Crystal & Symmetry & Functional & Volume per atom [Å³/atom] & observed \\
\hline
Mn$_{3}$BaSe$_{4}$ & #8 & r2SCAN meta-GGA & 27 & - \\
Ba2ZnZrS5 & Pmc21 & r2SCAN meta-GGA & 27 & - \\
NiAs-type SnIr & - & r2SCAN meta-GGA & 19 & volume = 19.05 Å³/atom (diffraction) \\
Ga$_{3}$Rh$_{4}$Fe$_{2}$Ti$_{2}$Li & #164 & DFT (PBEsol) & 13 & - \\